DFT results

cubic Sb₄SiSe₈ (space group F-43m)
functional: HSE06
remark: doubtful: it includes the strain energy of another functional's geometry
ΔE_f: -0.29 eV/atom

tetragonal CaSnTe₂ (space group P4/mmm)
functional: r2SCAN
incompressibility: 42 GPa

hexagonal SrI₂ (space group P6₃/mmc)
functional: SCAN
average volume per atom: 38.9 A^3/atom
experimental value: SrI2 (Pbca): volume = 41.18 Å³/atom (diffraction)

ScRhGe (space group P-62m), +1.6% uniaxial strain along [11-20]
functional: PBEsol
average volume per atom: 16.2 A^3/atom

BaAg2 (space group P6/mmm)
functional: PBEsol
Debye temperature Θ_D from the average sound velocity: 169.5 K

BaZrSn2O6 (space group P4mm)
functional: HSE06
remark: doubtful
electron band mass: 0.58 m0

RbIn2TiCl6 (space group R3)
functional: PBEsol+SOC
magnetic moment: 0.10 μ_B/atom

monoclinic Hf₃Mo₄N₇ (space group C2/m), constrained to the Hf₃V₄N₇ lattice
functional: LDA
density of states N(E) averaged over approximately E_F ± 0.4 eV: 0.443 states/eV per atom